Task: estimate the PET-OMat-S (machine-learned potential) result for tetragonal BaTiO3 (space group No. 99) (-1% (001) biaxial strain).
Answer: volume per atom 13.6 A^3/atom
In the lab, unstrained BaTiO3 (P4mm) shows a volume of 12.86 Å³/atom (diffraction).

Task: estimate the GGA-PBE result for MnZnTe2 (space group No. 166).
Answer: volume per atom 24.6 A^3/atom

Q: What does PET-OMat-S (machine-learned potential) give for TaNbAsP (space group No. 44) (uniaxially strained by +1.6% along [010])?
A: The volume per atom is 16.9 A^3/atom.

Q: What does PBE+U give for CrFe2F9 (space group No. 164)?
A: The volume per atom is 14.7 A^3/atom.

Q: What does LDA give for AgCu (space group P4/mmm) (+1.5% uniaxial strain along [001])?
A: The volume per atom is 13.6 A^3/atom.

Q: What does MACE-MPA-0 (machine-learned potential) give for cubic CsMnF3 (remark: not the ground state)?
A: The volume per atom is 17.1 A^3/atom.

Q: What does GGA-PBEsol give for MoSi2 (space group No. 225)?
A: The volume per atom is 16.3 A^3/atom.
In the lab, MoSi2 (I4/mmm) shows a volume of 13.42 Å³/atom (diffraction).

Task: estimate the MEAM (force field) result for MnFe2Co (space group No. 47) (uniaxially strained by -0.75% along [100]).
Answer: volume per atom 11.6 A^3/atom

Task: estimate the PBE+D3(BJ) result for In6Te2Se3S (space group No. 8) (-1.5% (010) biaxial strain).
Answer: volume per atom 30.3 A^3/atom

Task: estimate the PET-OMat-S (machine-learned potential) result for CoPt2Si6 (space group I4/mmm).
Answer: volume per atom 15.1 A^3/atom

Q: What does r²SCAN give for TaTiSi2 (space group Cmmm) (+1.6% biaxial strain in the (010) plane)?
A: The volume per atom is 15.4 A^3/atom.

Q: What does LDA give for Ag4Cu3Al (space group No. 25) (+3% (100) biaxial strain)?
A: The volume per atom is 14.6 A^3/atom.

Q: What does PET-OMat-S (machine-learned potential) give for Fe4Co (space group No. 69) (uniaxially strained by +1.5% along [100])?
A: The volume per atom is 11.5 A^3/atom.

Task: estimate the PBE+D3(BJ) result for AlNbAs2Cl2 (space group No. 10) (under 4 GPa pressure).
Answer: volume per atom 18.5 A^3/atom

Q: What does r²SCAN give for Cu3Au-type PtCu3?
A: The volume per atom is 12.5 A^3/atom.

Q: What does PET-OMat-S (machine-learned potential) give for Ta3FeS6 (space group P6322) (-1% uniaxial strain along [0001])?
A: The volume per atom is 16.5 A^3/atom.

Task: estimate the EAM (force field) result for Fe2CoNi (space group No. 123) (+1% (001) biaxial strain).
Answer: volume per atom 11.5 A^3/atom

Q: What does LDA give for BeGeS3 (space group R3m) (-2.4% biaxial strain in the (0001) plane)?
A: The volume per atom is 16.9 A^3/atom.

Q: What does PBE+D3(BJ) give for AlTaS4 (space group No. 187)?
A: The volume per atom is 17.8 A^3/atom.

Task: estimate the MACE-MPA-0+D3(BJ) (machine-learned potential) result for Zr5SiN8 (space group No. 166) (under 10 GPa pressure).
Answer: volume per atom 12.0 A^3/atom

Q: What does GGA-PBEsol give for In2Ga2Sb3As (space group No. 160)?
A: The volume per atom is 30.0 A^3/atom.

Task: estimate the PBE+D4 result for GaBNAs (space group No. 187).
Answer: volume per atom 15.5 A^3/atom

Q: What does GGA-PBE give for AlSc3O6 (space group No. 146) (uniaxially strained by -1.5% along [0001])?
A: The volume per atom is 10.9 A^3/atom.

Q: What does r²SCAN give for ZrSiO4 (space group No. 46) (under 3 GPa pressure)?
A: The volume per atom is 18.7 A^3/atom.
Measurements on ZrSiO4 (I41/amd) at ambient pressure find a volume of 10.94 Å³/atom (diffraction).

Task: estimate the GGA-PBEsol result for YAlBN3 (space group No. 156).
Answer: volume per atom 11.1 A^3/atom

Q: What does PET-OMat-S (machine-learned potential) give for IrNi7Ge2Si6 (space group No. 6)?
A: The volume per atom is 12.8 A^3/atom.

Task: estimate the GGA-PBEsol result for W2RuFe3 (space group No. 40) (-1% (010) biaxial strain).
Answer: volume per atom 12.3 A^3/atom

Q: What does rev-vdW-DF2 give for hexagonal BN?
A: The volume per atom is 9.0 A^3/atom.
Measurements on it find a volume of 9.04 Å³/atom (diffraction).

Q: What does PBE+U give for Co3PO7 (space group No. 160)?
A: The volume per atom is 11.4 A^3/atom.

Q: What does GGA-PBE give for HfZr4C2N3 (space group No. 8)?
A: The volume per atom is 12.4 A^3/atom.

Q: What does GGA-PBEsol give for TiIrSi (space group No. 62)?
A: The volume per atom is 14.3 A^3/atom.

Q: What does MACE-MPA-0 (machine-learned potential) give for spinel Co3O4 (under 8 GPa pressure)?
A: The volume per atom is 9.6 A^3/atom.
In the lab, Co3O4 (Fd-3m) at ambient pressure shows a volume of 9.43 Å³/atom (296 K, diffraction).